When Na (sodium) (#225) is calculated with EAM (force field), the volume per atom is 43 Å3/atom. When Na (Im-3m) is measured, the volume is 37.98 Å³/atom (78 K, diffraction).
When WAs₂ (tungsten diarsenide) (#139) (on the lattice of WSi2) is calculated with PBEsol, the computed energy band gap is 0.0 eV.
When Pb3Si5 (Amm2) (+2.4% shear strain between [001] and [010]) is calculated with PBEsol, the D(E) averaged from about 0.2 eV below to about 0.2 eV above EF is 0.269 states/eV per atom, the E_strain is 0.809 meV per atom and the σ_shear is 0.447 GPa.
We ran r²SCAN+D4 on InBSb₂ (#160) (at 4.5 GPa) and found that its computed energy band gap is 0.0 eV.
When Cd₂Bi₂Te₅ (cadmium bismuth telluride) (#164) (+1.5% uniaxial strain along [1-100]) is calculated with rev-vdW-DF2 (remark: doubtful), the D(E) averaged from about 0.2 eV below to about 0.2 eV above EF is 0.097 states/eV per atom.
When a free-standing 2D crystal of MnBr₂ (manganese(II) bromide) (on the lattice of FeBr2) is calculated with revPBE, the maximum atom-resolved spin moment is 4.431 μB.
When MgGeSn₄O₆ (#99) (at 4.5 GPa) is calculated with rev-vdW-DF2 (remark: doubtful: the gap is so narrow that the bands may be inverted), the harmonic average of the effective mass of holes over crystal directions is 1.197 m_e.
When L12 AgCu₃ (#221) (+1% biaxial strain in the (001) plane) is calculated with EAM (force field), the volume per atom is 13 Å3/atom.
We ran PBEsol on Cu₃HgC (copper mercury carbide) (#221) (+2.4% biaxial strain in the (001) plane) and found that its D(E) averaged from about 0.2 eV below to about 0.2 eV above EF is 0.311 states/eV per atom.
When PtNiAs (P4/nmm) is calculated with PET-OMat-S (machine-learned potential), the volume per atom is 14 Å3/atom.
We ran PBEsol on the Fe-Pt-Ni compound FePt₂Ni (#123) (-1% uniaxial strain along [001]) and found that its average transverse strain is 0.351 %.
When PtTiSiGe (#26) (+4.5% biaxial strain in the (001) plane) is calculated with LAK, the volume per atom is 17 Å3/atom.
When CoPtPdNi (Pmmm) is calculated with LDA (VWN), the total magnetic moment per atom is 0.9 μB/atom.
We ran EAM (force field) on B33 NiZr (#63) (remark: doubtful: it relaxed to a cell whose proportions differ from the given one's by over 8%) and found that its volume per atom is 16 Å3/atom. As measured, NiZr (Cmcm) has a volume of 16.65 Å³/atom (diffraction).
When BiFeO₃ (bismuth ferrite) (#161) (-0.5% biaxial strain in the (0001) plane) is calculated with PBEsol (remark: not the ground state), the a-axis length is 5.426 Å, the lattice constant c is 13.45 Å, the mass per unit volume is 9.091 g/cc, the mean NN distance is 2.023 Å, the shortest Fe nearest-neighbour distance is 1.937 Å and the distance from iron to the furthest atom in its first coordination sphere is 1.975 Å. As measured, unstrained BiFeO3 (rhombohedral R3c perovskite) has a = 5.58, c = 13.9 Å (298 K, hexagonal axes). As measured, unstrained BiFeO3 (rhombohedral R3c) has a density of 8.33 g/cm³ (powder, X-ray density, XRD Rietveld).
We ran PBEsol on B₃NPAs (#8) (at 10 GPa) and found that its distance from arsenic to the furthest atom in its first coordination sphere is 2.052 Å and its dilatation ΔV/V is -4.910 %.